Simulation summary

Na2AgTlBr3Cl3 (P1, #1) by r2SCAN → volume 27.4 Å³/atom
CuPN2 (I-42d, #122), -2.4% uniaxial strain along [001] by HISS → calculated band gap 3.96 eV
cesium hexafluoroosmate(V) (CsOsF6) (R-3, #148) by r2SCAN → energy of formation -2.43 eV/atom
Mg3Al (Fmmm, #69) by r2SCAN → lattice constant a 6.182 Å, lattice constant b 6.220 Å, lattice constant c 8.610 Å, density 2.004 g/cm³, mean distance to the nearest neighbour 3.072 Å, mean distance from Mg to its 12 nearest neighbours 3.082 Å
Ti2NiPdGa2 (P-6m2), at 12 GPa by HSEsol → density of states within about 0.2 eV of the Fermi level 0.424 states/eV per atom
SrCaSn3O8 (Cm, #8) by MACE-MPA-0+D3(BJ) (machine-learned potential) → energy of formation -2.38 eV/atom
digallium pentatelluride (Ga2Te5) (I4/m, #87), +0.75% uniaxial strain along [100] by HSE12 → lowest optical phonon at the zone centre (negative if imaginary) 65.62 cm⁻¹
TiRhCu (C2/c), +3% biaxial strain in the (010) plane by r²SCAN+D3(BJ)-ATM → density of states within about 0.2 eV of the Fermi level 0.485 states/eV per atom, energy relative to the unstrained cell 25.60 meV/atom, mean in-plane stress, positive in tension 9.439 GPa
GaBN2 (Cm, #8) by r2SCAN → shear modulus (Hill average) 159.2 GPa, Young's modulus (Hill average) 397.1 GPa, highest zone-centre vibration of the computed cell 1017 cm⁻¹, energy of mixing from GaN and BN in the P63mc structure 363.0 meV/atom, Poisson's ratio (Hill average) 0.247, Vickers hardness (empirical estimate) 24.05 GPa
spinel ZnIn2O4 (Fd-3m) by r2SCAN → static permittivity 10.5
MgCd3S2Se2 (R3m, #160), +1% biaxial strain in the (0001) plane by HSE06 → lattice constant a 3.938 Å, lattice constant c 37.94 Å, density 5.706 g/cm³, mean distance to the nearest neighbour 2.747 Å, shortest distance from S to its first shell of neighbours 2.672 Å, longest distance from S to its first shell of neighbours 2.769 Å
SiC (P3m1), -1.5% uniaxial strain along [11-20] by HISS → calculated band gap 3.01 eV; vs measured: unstrained SiC (hexagonal, P63mc): band gap = 3.26 eV
ordered PtCd0.5Zn0.5 (Pmmm, #47), on the lattice of Pt2AgZn by r2SCAN → density of states within about 0.2 eV of the Fermi level 0.235 states/eV per atom, mean Fermi velocity 10.38 10⁵ m/s, Drude plasma energy (mean over directions) 7.281 eV, resistivity times mean free path, ρλ (mean over directions) 11.05 10⁻¹⁶ Ω m²
Ni6In2N (Fm-3m, #225) by HISS → lowest optical phonon at the zone centre (negative if imaginary) 98.60 cm⁻¹
In3AlAsSb3 (Cm) by PET-OMAD-S+D3(BJ) (machine-learned potential) → volume 30.4 Å³/atom
lithium orthotantalate (Li3TaO4) (I-42m, #121) by PBEsol → volume 11.3 Å³/atom; vs measured: Li3TaO4 (C2/c): volume = 9.39 Å³/atom (diffraction)
KLiO (Cmce, #64) by GW (G0W0@PBEsol) → calculated smallest direct gap 4.601 eV
In4P3Bi (P-43m, #215) by revTPSS → volume 28.7 Å³/atom
BaGaAlTe4 (P4/nbm, #125) by PBEsol (remark: without LO-TO splitting) → top optical phonon 324 cm-1
ZnN2 (C2/m, #12), on the lattice of HgN2 by r2SCAN (remark: doubtful) → calculated smallest direct gap 0.993 eV
Ba2Zn3Sn (Pmm2, #25) by PBEsol+D3(BJ) → energy of formation -0.31 eV/atom
Ni4GaGe3 (Im-3m) by PET-OMat-S (machine-learned potential) (remark: without LO-TO splitting) → top optical phonon 209 cm-1
Pt8B3C (P422, #89), on the lattice of Fe8B3C by r2SCAN → lowest optical phonon at the zone centre (negative if imaginary) -161.6 cm⁻¹
Sn3S5Se (Cm, #8) by TASK (remark: doubtful) → hole mass (harmonic mean over directions) 0.662 m_e
ScPS2Se2 (C2, #5) by r2SCAN → volume 25.2 Å³/atom
Sr2MgH6 (P-3m1, #164) by OFR2 → calculated smallest direct gap 3.475 eV
Hg2Ga2S3Se (Cm, #8) by MS-B86bl (remark: doubtful: it includes the strain energy of another functional's geometry) → energy of formation -0.16 eV/atom
BaAg2Ga (R-3m, #166) by MS-B86bl → energy of formation -0.29 eV/atom
LiAuTe (F-43m, #216) by PBEsol → density of states within about 0.2 eV of the Fermi level 0.059 states/eV per atom, shear modulus (Hill average) 19.56 GPa, Young's modulus (Hill average) 53.17 GPa, elastic constant C11 77.57 GPa, elastic constant C12 55.35 GPa, elastic constant C44 28.57 GPa
beryllium sulfide (BeS) (P4_2/mnm, #136), -0.5% uniaxial strain along [001] by SevenNet-l3i5 (machine-learned potential) → energy relative to the unstrained cell 0.184 meV/atom, uniaxial stress, positive in tension -0.777 GPa
ZrRuIrIn (I-4m2, #119) by MACE-MPA-0 (machine-learned potential) → volume 17.2 Å³/atom
CdHgSb2As2 (Pm) by PBEsol → density 7.922 g/cm³, mean distance to the nearest neighbour 2.804 Å, mean distance from Hg to its 6 nearest neighbours 3.041 Å, mean distance from Cd to its 6 nearest neighbours 3.026 Å